Calculated properties

crystal, space group, case, theory, mean atomic volume [Å^3/atom], experiment
Ba2TiSnO6, P4/mmm, +1.2% uniaxial strain along [001], LDA+U, 13, -
Cu3NiPt2, No. 164, +2% (0001) biaxial strain, PBE, 14, -
NbTaLi2O6, No. 5, under uniaxial strain of +0.5% in the [010] direction, WC, 12, -
HfZrTi2Si4, Pmmm, -, PBEsol, 16, -
wurtzite GaAs, P63mc, -, r2SCAN, 23, GaAs (F-43m): volume = 22.59 Å³/atom (diffraction)
Sc3BPb, No. 221, -, PET-OMat-S (machine-learned potential), 21, volume = 19.75 Å³/atom (diffraction)
Ga2AlN3, Cm, +3% uniaxial strain along [100], PET-MAD-S 1.6 (machine-learned potential), 11, -
GaInSSe, No. 6, under uniaxial strain of +0.75% in the [100] direction, SevenNet-l3i5+D3(BJ) (machine-learned potential), 26, -
Ga2InB2N5, No. 119, -, LAK, 10, -
B6P5As, No. 8, -, r2SCAN, 12, -
B2 ScAg, Pm-3m, -, LDA, 19, volume = 19.86 Å³/atom (diffraction)
AlPt, No. 166, -, TPSS, 15, -